{"compound": "BaAl6", "space_group": "P42/mnm", "method": "a learned potential, on a structure that the potential relaxed and DFT didn't", "volume after relaxation with a machine-learning interatomic potential instead of DFT [Å³ per atom]": 21.19, "E_f (MLIP energy and geometry, not DFT-relaxed) [eV per atom]": -0.117, "ML-potential decomposition energy (negative if stable, structure relaxed by the potential and not by DFT) [meV per atom]": 99}
{"compound": "Cs₂Pd₂Pt", "space_group": "C2/m", "method": "a learned potential, on a structure that the potential relaxed and DFT didn't", "volume after relaxation with a machine-learning interatomic potential instead of DFT [Å³ per atom]": 29.79, "E_f (MLIP energy and geometry, not DFT-relaxed) [eV per atom]": 0.160, "ML-potential decomposition energy (negative if stable, structure relaxed by the potential and not by DFT) [meV per atom]": 186}
{"compound": "MgIn₂O₄", "space_group": "Pmma", "method": "a learned potential, on a structure that the potential relaxed and DFT didn't", "volume after relaxation with a machine-learning interatomic potential instead of DFT [Å³ per atom]": 12.53, "E_f (MLIP energy and geometry, not DFT-relaxed) [eV per atom]": -2.180, "ML-potential decomposition energy (negative if stable, structure relaxed by the potential and not by DFT) [meV per atom]": 82}
{"compound": "NdNiGe", "space_group": "P4/nmm", "method": "a learned potential, on a structure that the potential relaxed and DFT didn't", "volume after relaxation with a machine-learning interatomic potential instead of DFT [Å³ per atom]": 19.33, "E_f (MLIP energy and geometry, not DFT-relaxed) [eV per atom]": -0.739, "ML-potential decomposition energy (negative if stable, structure relaxed by the potential and not by DFT) [meV per atom]": 35}
{"compound": "NaTiSb", "space_group": "I4/mmm", "method": "a learned potential, on a structure that the potential relaxed and DFT didn't", "volume after relaxation with a machine-learning interatomic potential instead of DFT [Å³ per atom]": 23.67, "E_f (MLIP energy and geometry, not DFT-relaxed) [eV per atom]": -0.408, "ML-potential decomposition energy (negative if stable, structure relaxed by the potential and not by DFT) [meV per atom]": 143}
{"compound": "Li5AlO4", "space_group": "P-42c", "lab value": "Li5AlO4 (Pmmn): volume = 9.36 Å³/atom (diffraction)", "method": "a learned potential, on a structure that the potential relaxed and DFT didn't", "volume after relaxation with a machine-learning interatomic potential instead of DFT [Å³ per atom]": 9.14, "E_f (MLIP energy and geometry, not DFT-relaxed) [eV per atom]": -2.462, "ML-potential decomposition energy (negative if stable, structure relaxed by the potential and not by DFT) [meV per atom]": 56}
{"compound": "MgPb", "space_group": "R3̄m", "method": "a learned potential, on a structure that the potential relaxed and DFT didn't", "volume after relaxation with a machine-learning interatomic potential instead of DFT [Å³ per atom]": 26.34, "E_f (MLIP energy and geometry, not DFT-relaxed) [eV per atom]": 0.016, "ML-potential decomposition energy (negative if stable, structure relaxed by the potential and not by DFT) [meV per atom]": 141}
{"compound": "Rb₂₀Na₆Si₆O₂₅", "space_group": "R3̄", "method": "a learned potential, on a structure that the potential relaxed and DFT didn't", "volume after relaxation with a machine-learning interatomic potential instead of DFT [Å³ per atom]": 19.87, "E_f (MLIP energy and geometry, not DFT-relaxed) [eV per atom]": -2.172, "ML-potential decomposition energy (negative if stable, structure relaxed by the potential and not by DFT) [meV per atom]": 55}
{"compound": "Ca₂AgSi₂", "space_group": "Pmmn", "method": "a learned potential, on a structure that the potential relaxed and DFT didn't", "volume after relaxation with a machine-learning interatomic potential instead of DFT [Å³ per atom]": 22.94, "E_f (MLIP energy and geometry, not DFT-relaxed) [eV per atom]": -0.317, "ML-potential decomposition energy (negative if stable, structure relaxed by the potential and not by DFT) [meV per atom]": 127}
{"compound": "Tl₂MoO₆", "space_group": "I4̄2m", "method": "a learned potential, on a structure that the potential relaxed and DFT didn't", "volume after relaxation with a machine-learning interatomic potential instead of DFT [Å³ per atom]": 13.63, "E_f (MLIP energy and geometry, not DFT-relaxed) [eV per atom]": -1.272, "ML-potential decomposition energy (negative if stable, structure relaxed by the potential and not by DFT) [meV per atom]": 55}
{"compound": "Ca₃Ni₈Ag", "space_group": "R3̄m", "method": "a learned potential, on a structure that the potential relaxed and DFT didn't", "volume after relaxation with a machine-learning interatomic potential instead of DFT [Å³ per atom]": 15.17, "E_f (MLIP energy and geometry, not DFT-relaxed) [eV per atom]": -0.107, "ML-potential decomposition energy (negative if stable, structure relaxed by the potential and not by DFT) [meV per atom]": 21}
{"compound": "MgNi₄Ge₂", "space_group": "P4₂/mnm", "method": "a learned potential, on a structure that the potential relaxed and DFT didn't", "volume after relaxation with a machine-learning interatomic potential instead of DFT [Å³ per atom]": 13.21, "E_f (MLIP energy and geometry, not DFT-relaxed) [eV per atom]": -0.297, "ML-potential decomposition energy (negative if stable, structure relaxed by the potential and not by DFT) [meV per atom]": 91}